Simulation summary

Calculations on Sb3As (R-3m) (+1.5% biaxial strain in the (0001) plane) with DFT-LDA yield a strain energy per atom of 4.184 meV/atom and an average in-plane stress (tensile positive) of 1.590 GPa. Calculations on Ga2AlInAsBi3 (Cm) (+1% uniaxial strain along [010]) with GGA-PBEsol yield an average volume per atom of 30.9 Å^3/atom. Calculations on NbWMo2 (Pm) (-3% biaxial strain in the (001) plane) with GGA-PBE yield a cell parameter a of 5.163 Å, a lattice parameter b of 4.390 Å, a lattice parameter c of 5.711 Å, a density ρ of 12.20 g/cc, an average nearest-neighbor distance of 2.690 Å and a smallest first-neighbour distance of niobium of 2.704 Å. Calculations on Hf₃Si₃N₈ (C2) with GLLB-SC (remark: doubtful) yield a hole effective mass (harmonic mean over directions) of 3.108 m0. Calculations on Rb₂PdC₂ (P3̄m1) with HSE yield a computed Eg of 2.43 eV. Measurements on it find an optical gap of 2.77 eV (at the absorption edge's inflection point, at an unstated temperature, by diffuse reflectance, on a powder). With r²SCAN, we obtain for NbW2Mo (P2/m) (-1% biaxial strain in the (001) plane) a longest Mo bond length in the first coordination shell of 2.780 Å and a perpendicular strain ε⊥ along the (001) normal of 0.959 %. Calculations on Y₃Si₆N₁₁ (P4bm) with HSE06@PBE yield a computed lowest direct band-gap energy E_dir of 4.498 eV. With GGA-PBE, we obtain for CdPbTe₂ (P4̄m2) a hole effective mass (harmonic mean over directions) of 0.557 m0.